Calculated properties

We ran LDA on GeGaSb3Te7 [P3m1] and found that its atomic volume is 29 Å³ per atom.
When spinel Y2CdS4 [Fd-3m] (-1.5% biaxial strain in the (001) plane) is calculated with r2SCAN, the electron effective mass m* is 0.26 m_e.
When LaYLu2O6 [Pm] (uniaxially strained by +2% along [100], zero transverse strain) is calculated with PBE, the electron effective mass m* is 0.54 m_e.
When CdSn5O6 [P4mm] is calculated with HSE06@PBE, the computed bandgap is 0.7 eV.
When K3NaS2O8 [P-3m1] (at 10 GPa) is calculated with PBEsol (remark: without LO-TO splitting), the top zone-centre optical mode is 1209 cm-1.
When KAlZr2O6 [Amm2] is calculated with LDA (remark: doubtful: it includes the strain energy of another functional's geometry), the formation energy per atom is -3.1 eV per atom.
We ran PBE on dicalcium stannate (Ca2SnO4) [Pbam] (uniaxially strained by -1.5% along [001], zero transverse strain) and found that its computed bandgap is 2.9 eV. Experiment gives unstrained Ca2SnO4 (Pbam) a band gap of 5.05 eV.
We ran MACE-MPA-0 (machine-learned potential) on WSiO4 [I41md] and found that its G_Hill is 75.86 GPa, its modulus of elasticity (Hill average) is 203.2 GPa, its second-order elastic constant C11 is 382.5 GPa, its second-order elastic constant C12 is 43.14 GPa, its second-order elastic constant C13 is 149.2 GPa and its second-order elastic constant C33 is 514.8 GPa.
When GeSn2C3 [C2/m] is calculated with PBEsol, the density is 6.452 g/cm^3, the average nearest-neighbor distance ⟨d_NN⟩ is 1.852 Å, the lattice parameter along the a axis is 20.61 Å, the length of lattice vector b is 2.739 Å, the length of lattice vector c is 6.385 Å and the β (conventional cell) is 98.62 deg.
When InAlP2 [P-4m2] ((001) in-plane biaxial strain of -0.5%) is calculated with GW (G0W0@PBE), the computed bandgap is 2.2 eV. In experiments on In0.5Al0.5P (zincblende random alloy, F-43m), the smallest direct gap is 2.6 eV (film, low-temperature optical absorption).
We ran HSE06@PBE on W4S7Se [P3m1] ((0001) in-plane biaxial strain of +2.4%) and found that its computed bandgap is 0.9 eV.
We ran GW (G0W0@PBE) on TlAlSe2 [I4/mcm] (constrained to the TlGaSe2 lattice) and found that its computed bandgap is 1.0 eV.